Simulation summary

ordered Ba0.5Sr0.5 (#65) was studied in r2SCAN meta-GGA, where its lowest zone-center optical phonon frequency (negative if imaginary) equals 34.95 cm-1, its electron-phonon coupling constant λ equals 0.217 and its conduction-electron mean free path at 300 K equals 14.14 nm. Experiment gives CaSiN2 (orthorhombic, Pbca) an optical gap of 4.16 eV (powder, diffuse reflection spectrum). Within DFT (PBEsol), calcium silicon nitride (CaSiN2) (#122) is found to have a theoretical minimum direct energy gap of 4.181 eV. Within r2SCAN meta-GGA, MoPd3 (#139) is found to have a theoretical energy band gap of 0.0 eV. Within SG4, In2Al2N3As (Cmm2) (at 4.5 GPa) (remark: without LO-TO splitting) is found to have a highest-frequency Γ mode without LO–TO splitting of 642 cm-1. SrAg3Ga (#107) was studied in PBEsol+U, where its mean density of states in a window of roughly ±0.2 eV centred on EF equals 0.468 states/eV per atom. Within PET-OMat-S (machine-learned potential), PdSnBi2 (Cmmm) (remark: without LO-TO splitting) is found to have a highest-frequency Γ mode without LO–TO splitting of 152 cm-1. Within GW (G0W0@r2SCAN), BeCd2Te3 (#156) is found to have a theoretical energy band gap of 2.1 eV. Pt (Fm-3m) (+1% uniaxial strain along [001]) was studied in WC, where its resistivity–mean free path product in the basal plane equals 3.449 10⁻¹⁶ Ω m², its ρ0λ along c equals 3.512 10⁻¹⁶ Ω m², its ΔE vs. the undeformed cell equals 0.924 meV/atom and its uniaxial tensile stress (negative in compression) equals 1.384 GPa. PtRhAl2 (#119) was studied in DFT (PBEsol) (remark: without LO-TO splitting), where its highest-frequency Γ mode without LO–TO splitting equals 321 cm-1. Within PET-MAD-S 1.6 (machine-learned potential), BaCaLi2Zn2 (P-3m1) is found to have a heat of formation of -0.1 eV atom⁻¹. Cu2TlGaSe4 (#121) was studied in HSE06 hybrid DFT, where its theoretical energy band gap equals 0.3 eV. tin sesquioxide (Sn2O3) (#12) (biaxially strained by +2% in the (001) plane, cell otherwise fixed) was studied in HSE06+D3(BJ), where its lowest zone-center optical phonon frequency (negative if imaginary) equals 65.57 cm-1. Measurements on SnO2 (rutile, P42/mnm) find a highest zone-centre phonon of 779.5 cm⁻¹ (powder, 80 K, Raman spectroscopy). Within rigid-ion Morse (force field), anatase-type stannic oxide (remark: without LO-TO splitting) is found to have a highest-frequency Γ mode without LO–TO splitting of 773 cm-1. Ga2AsP (Cm) was studied in HSE06 hybrid DFT (remark: doubtful: it includes the strain energy of another functional's geometry), where its ΔE_mix vs. P63mc GaAs and P63mc GaP equals 8.372 meV/atom. La2PdSn3 (#8) was studied in r2SCAN meta-GGA, where its cell volume per atom equals 27 Å^3/atom. Within DFT-LDA, Na3In2GaO6 (#162) ([0001] axis strained uniaxially by -2%) is found to have a theoretical energy band gap of 2.2 eV.